Calculated properties

compound  space group  case  measured  theory  remark  result
NiAs-type AlAs  #194  +1.2% biaxial strain in the (0001) plane  unstrained AlAs (F-43m): volume = 22.67 Å³/atom (diffraction)  GFN1-xTB (tight binding)  doubtful: it relaxed to a cell whose proportions differ from the given one's by over 8%  mean atomic volume 17.0 Å^3/atom
NiCu₃  #166  -  -  PBEsol  -  ΔHf 0.05 eV atom⁻¹
tetradymite-type Sb₂SeTe₂  -  at 4 GPa  Sb2SeTe2 (rhombohedral tetradymite-type, R-3m) at ambient pressure: highest zone-centre phonon = 168 cm⁻¹ (300 K, polarised micro-Raman)  MACE-MPA-0+D3(BJ) (machine-learned potential)  without LO-TO splitting  highest Γ-point phonon frequency 186 cm-1
In₂Rb₂SiGe₃O₁₂  #1  -  -  r2SCAN+D3(BJ)  -  calculated minimum direct band gap 3.306 eV
AlIrRuZr  #216  -  -  rev-vdW-DF2  -  Voigt–Reuss–Hill shear modulus 107.1 GPa; Young's modulus (Voigt–Reuss–Hill average) 275.0 GPa; second-order elastic constant C11 360.3 GPa; second-order elastic constant C12 138.5 GPa; second-order elastic constant C44 104.6 GPa; VRH Poisson's ratio 0.284
Ti₂WHfC₄  #160  -  -  PET-OMAD-S (machine-learned potential)  without LO-TO splitting  highest Γ-point phonon frequency 717 cm-1
scheelite NbLuO₄  -  -0.5% biaxial strain in the (001) plane  -  PET-MAD-S 1.6 (machine-learned potential)  -  total energy per atom referenced to zero strain 0.655 meV per atom; average in-plane stress (tensile positive) -1.794 GPa
Cu₄K₄SeS₃  #44  -  -  PET-MAD-S 1.6 (machine-learned potential)  -  K0 42 GPa
Si5Ge  P3m1  -  -  PET-OMAD-S (machine-learned potential)  -  lowest optical-branch frequency at the BZ center (negative for an imaginary mode) 77.31 cm-1
bromellite (BeO)  -  +1% biaxial strain in the (10-10) plane  -  PBEsol  -  total energy per atom referenced to zero strain 1.893 meV per atom; average in-plane stress (tensile positive) 4.761 GPa
hcp Ag  -  +0.75% shear strain between [11-20] and [0001]  -  WC  -  mean density of states in a window of roughly ±0.2 eV centred on EF 0.284 states/eV per atom; average band velocity magnitude at EF 13.35 10⁵ m/s
SnIrRhHf  #216  -  -  HSE06  -  mean density of states in a window of roughly ±0.2 eV centred on EF 0.586 states/eV per atom; average band velocity magnitude at EF 4.811 10⁵ m/s
HfRe  Pm-3m  -  -  vdW-DF3-opt2  without LO-TO splitting  highest Γ-point phonon frequency 170 cm-1
Ni3Co2Cu  P-3m1  -  -  PET-OMat-S (machine-learned potential)  -  mean atomic volume 11.1 Å^3/atom
CdHgC₄N₄S₄  #82  +3% uniaxial strain along [100]  unstrained CdHgC4N4S4 (I-4): band gap = 3.27 eV  HSE06  -  calculated minimum direct band gap 3.701 eV
MgPd2In  Fm-3m  -  -  r2SCAN+SOC  -  mean density of states in a window of roughly ±0.2 eV centred on EF 0.362 states/eV per atom